Calculated properties

crystal & space group & method & remark & result & measured \\
\hline
LiMn2F5 & Cmcm & PBEsol+DMFT at 600 K, paramagnetic & - & maximum DMFT instantaneous local moment √⟨m_z²⟩ 4.93 Bohr magnetons; largest long-time local moment (z component, paramagnetic DMFT) 4.9 Bohr magnetons; E$_{g}$ (DMFT, paramagnetic) 6.4 eV & - \\
perovskite LuMnO$_{3}$ & - & r2SCAN+U & - & crystal density 8.38 g/cc & - \\
PrBe$_{2}$Si$_{2}$ & I4/mmm & DFT (PBE) & - & formation energy -0.32 eV atom⁻¹ & - \\
KRa$_{2}$Nb$_{3}$O$_{10}$ & Cmcm & hybrid DFT (HSE06) & - & calculated bandgap energy 2.92 eV & - \\
CrPu2VO6 & P21/c & PBE+U & - & formation energy -2.86 eV atom⁻¹ & - \\
MnCoAl$_{2}$ & I4/mmm & DFT (r2SCAN) & the magnetic order is undecided & net magnetization 0.00 Bohr magnetons per atom & - \\
ZrRhGe & Pnma & DFT (r2SCAN) & - & mean atomic volume 16.7 Å³ per atom & - \\
Sc$_{2}$NiPtP$_{2}$ & Pmc2$_{1}$ & DFT (r2SCAN) & - & net magnetization 0.00 Bohr magnetons per atom & - \\
Mn$_{6}$Co$_{13}$Ga$_{4}$Al$_{9}$ & R-3m & DFT (r2SCAN) & the magnetic order is undecided & largest local moment 3.55 Bohr magnetons; saturation magnetization 0.00 T; abs((N_↑ − N_↓)/(N_↑ + N_↓)) at E$_{F}$ 0.0 %; energy advantage of parallel spin alignment over the best alternative arrangement -31 meV per magnetic atom & - \\
MnV$_{2}$O$_{6}$ & C2 & r2SCAN+U & - & formation energy -2.28 eV atom⁻¹ & MnV2O6 (C2/m): formation enthalpy -477.9 kcal/mol (powder, 298.15 K, from the elements, solution calorimetry) \\
UNCl & P4/nmm & DFT (PBE) & - & net magnetization 0.67 Bohr magnetons per atom & - \\
Mn$_{2}$NiBi$_{2}$ & P-4m2 & DFT (r2SCAN) & - & crystal density 9.16 g/cc; atomisation energy per atom 3.18 eV atom⁻¹; density of states at the Fermi energy 0.315 per eV per atom & - \\
Sr$_{2}$CuF$_{6}$ & Cmce & DFT (r2SCAN) & - & mean atomic volume 14.9 Å³ per atom & volume 14.88 Å³/atom (diffraction) \\
LiC$_{3}$I & P-1 & r2SCAN+rVV10 & - & net magnetization 0.00 Bohr magnetons per atom & - \\
tetragonal scheelite BiVO$_{4}$ & - & evGW0 & - & calculated bandgap energy 3.81 eV & - \\
Au3Zn & Pm-3m & DFT (r2SCAN) & - & mean atomic volume 16.7 Å³ per atom & Au3Zn (Cmce): volume 16.26 Å³/atom (diffraction) \\
Cs$_{2}$RbCrF$_{6}$ & Fm-3m & DFT (r2SCAN) & - & net magnetization 0.30 Bohr magnetons per atom & - \\
NaCd$_{2}$InS$_{4}$ & Cm & hybrid DFT (HSE06) & - & calculated bandgap energy 2.27 eV & - \\
Mo4Co2N & Fd-3m & DFT (r2SCAN) & - & formation energy -0.12 eV atom⁻¹ & - \\
RbFeTe$_{2}$ & I4/mcm & DFT (PBE) & - & largest local moment 3.16 Bohr magnetons; saturation magnetization 0.00 T; energy advantage of parallel spin alignment over the best alternative arrangement -282.1 meV per magnetic atom & - \\
Rb2CoO3 & C2/m & DFT (r2SCAN) & - & formation energy -1.45 eV atom⁻¹ & - \\
Ti$_{6}$Sb$_{2}$H & P-4m2 & DFT (r2SCAN) & - & crystal density 6.12 g/cc; formation energy ΔE$_{cp}$ relative to the most competing phases 21 meV/atom; atomisation energy per atom 4.41 eV atom⁻¹; density of states at the Fermi energy 0.80 per eV per atom & - \\
ThSbSe & P4/nmm & DFT (r2SCAN) & - & mean atomic volume 26.9 Å³ per atom & - \\
spinel MgSc$_{2}$Se$_{4}$ & - & DFT (PBE) & - & formation energy -1.58 eV atom⁻¹ & - \\
AgNO & C2/m & r2SCAN+rVV10 & - & mean atomic volume 12.8 Å³ per atom & - \\
RbCaSb & P4/nmm & hybrid DFT (HSE06) & - & calculated smallest direct band-gap energy E$_{g}$,dir 2.30 eV & - \\
Li3BO3 & P-1 & hybrid DFT (HSE06) & - & calculated smallest direct band-gap energy E$_{g}$,dir 7.07 eV & - \\
RbKO$_{2}$ & P-62m & DFT (r2SCAN) & the crystal is unstable & reaction energy for O$_{2}$ evolution 2.14 eV per molecule & - \\
BiCdO$_{2}$I & P2$_{1}$/m & G0W0 with spin-orbit coupling & - & calculated bandgap energy 3.27 eV & BiCdO2I (alloy, I4/mmm): band gap 2.52 eV (nanostructure, optical absorption edge) \\
Co$_{3}$S$_{4}$ & C2/m & DFT (r2SCAN) & - & crystal density 4.97 g/cc; formation energy ΔE$_{cp}$ relative to the most competing phases 65 meV/atom; atomisation energy per atom 4.19 eV atom⁻¹ & Co3S4 (phase not stated): density 4.86 g/cm³ (cubic) \\
LiAs$_{5}$O$_{12}$ & P2$_{1}$/m & r2SCANh & - & calculated bandgap energy 4.47 eV & - \\
B2S3Cl2 & P21 & r2SCAN+D4 & - & net magnetization 0.00 Bohr magnetons per atom & - \\